formula & space group & case & method & remark & result & observed \\
\hline
LiSr2PdH6 & P4/mmm & - & DFT-r2SCAN & - & density 4.32 g/cm³; energy above competing phases 64 meV/atom; cohesive energy 2.86 eV/atom & - \\
Ba$_{2}$CNO$_{5}$Re & Pm & - & r2SCAN+rVV10 & - & net moment 0.00 μB/atom & - \\
Al$_{2}$BaPt$_{2}$ & P4/nmm & - & DFT-r2SCAN & - & volume 21.0 Å³/atom & - \\
Hf$_{2}$NiS$_{4}$ & Cm & temperature: 600 & scattering in proportion to the density of states in r2SCAN with spin-orbit coupling & - & Seebeck coefficient without doping at 600 K, with scattering in proportion to the density of states 182 μV/K & - \\
zinc imide & Pca2$_{1}$ & - & rev-vdW-DF2 & - & net moment 0.00 μB/atom & - \\
BiLiO$_{2}$ & Pmn2$_{1}$ & - & DFT-HSE06 & - & theoretical band gap 2.12 eV & - \\
HfLi$_{2}$Rb$_{2}$Se$_{4}$ & C222 & - & DFT-HSE06 & - & band gap by HSE06 3.52 eV & - \\
AgZn & P4/mmm & - & DFT-r2SCAN & - & density 9.28 g/cm³; cohesive energy 2.20 eV/atom; states at Fermi level 0.234 per eV per atom & - \\
Br$_{2}$Sb & C2/m & - & r2SCAN+D4 & - & energy of formation -0.53 eV/atom & - \\
B$_{3}$LaN$_{4}$ & P-62c & - & DFT-r2SCAN & - & net moment 0.00 μB/atom & - \\
cesium orthoarsenate & I-42m & - & r2SCAN, of the electrons alone, at long wavelengths & - & refractive index 1.648; birefringence 0.004 & - \\
N$_{2}$TeTh$_{2}$ & I4/mmm & - & r2SCAN+rVV10 & - & volume 21.9 Å³/atom & volume 21.81 Å³/atom (diffraction) \\
Se$_{3}$Zr$_{2}$ & R-3m & - & r2SCAN+D4 & - & volume 23.8 Å³/atom & - \\
BeO$_{7}$W$_{2}$ & Pnn2 & - & DFT-PBE & - & theoretical least direct gap 3.23 eV & - \\
VH2BO5 & P-1 & - & DFT-r2SCAN & - & volume 9.2 Å³/atom & - \\
Rb2CrSe2 & Immm & - & r2SCAN+rVV10 & or more & hole mass in the heaviest direction 50 mₑ & - \\
GeMoSi & P4/nmm & - & DFT-r2SCAN & - & phonon-limited resistivity at 300 K along the best direction in r2SCAN 11.74 μΩ cm; ratio of the highest to the lowest resistivity by direction in r2SCAN 1.46; phonon-limited resistivity at 77 K by Ziman's formula in r2SCAN 1.44 μΩ cm; rise of the phonon-limited resistivity with temperature at 300 K in r2SCAN 0.40 % per K; Drude lifetime of the electrons at 300 K in r2SCAN 51.4 fs; plasma energy in r2SCAN 2.53 eV & - \\
AuInS$_{2}$ & R-3m & temperature: 300 & DFT-r2SCAN & - & lattice thermal conductivity in its best direction at 300 K by the Boltzmann equation in r2SCAN 16.38 W/(m K); lattice thermal conductivity in r2SCAN at 300 K in the worst direction 7.02 W/(m K); ratio of the lattice thermal conductivity in r2SCAN at 300 K in the best direction to that in the worst 2.3; mean lattice thermal conductivity with one isotope of each element at 300 K by the Boltzmann equation in r2SCAN 10.18 W/(m K); mean width of the phonons, as a share of their frequency, at 300 K by the Boltzmann equation in r2SCAN 1.6 %; share of the lattice thermal conductivity that is tunnelling between modes at 300 K by the Boltzmann equation in r2SCAN 1 % & - \\
CPa$_{2}$Pb & P6$_{3}$/mmc & - & DFT-PBEsol & - & phonon-limited resistivity at 300 K 20.4 μΩ cm & - \\
Bi$_{2}$Li$_{3}$Nd & P-3m1 & - & r2SCAN+rVV10 & - & volume 23.4 Å³/atom & volume 23.26 Å³/atom (200 K, diffraction) \\
BiCl$_{6}$Ga & P1 & - & r2SCAN+rVV10 & - & theoretical least direct gap 3.97 eV & - \\
Al(HF2)F2 & Cccm & - & DFT-r2SCAN & - & density 2.81 g/cm³; energy above competing phases 31 meV/atom; cohesive energy 4.67 eV/atom & - \\
Ba3Ir4 & Immm & - & DFT-r2SCAN & - & largest atomic moment 0.23 μB; magnetisation 0.05 T; size of the spin polarisation at Fermi level 27 %; lead of parallel spins over the best other order 0.0 meV per magnetic atom & - \\
Cl$_{4}$KNbO & C2 & - & DFT-HSE06 & - & theoretical least direct gap 3.69 eV & - \\
AgI$_{2}$Tl & I4/mcm & - & r2SCAN+rVV10 & without LO-TO splitting & top optical phonon 133 cm-1 & - \\
InLu$_{3}$O$_{6}$ & Ia-3 & - & DFT-r2SCAN & - & energy of formation -3.34 eV/atom & - \\
shandite-type Ni$_{3}$S$_{2}$Sn$_{2}$ & - & - & r2SCAN, from the Fermi surface & - & mean plasma frequency 3.34 eV & - \\
Ca$_{2}$MoO$_{6}$Pb & Pc & - & DFT-r2SCAN & - & energy of formation -2.50 eV/atom & - \\
HgSe$_{3}$Si & C222$_{1}$ & - & G0W0 with spin-orbit coupling & - & theoretical band gap 2.29 eV & - \\
CsLiMoO4 & F-43m & - & r2SCAN+rVV10 & - & volume 20.9 Å³/atom & - \\
B$_{2}$BaO$_{6}$Po & R-3 & - & DFT-r2SCAN & - & theoretical band gap 3.95 eV & - \\
CaLi$_{2}$Si$_{3}$ & P6/mmm & - & DFT-PBEsol & - & net moment 0.00 μB/atom & - \\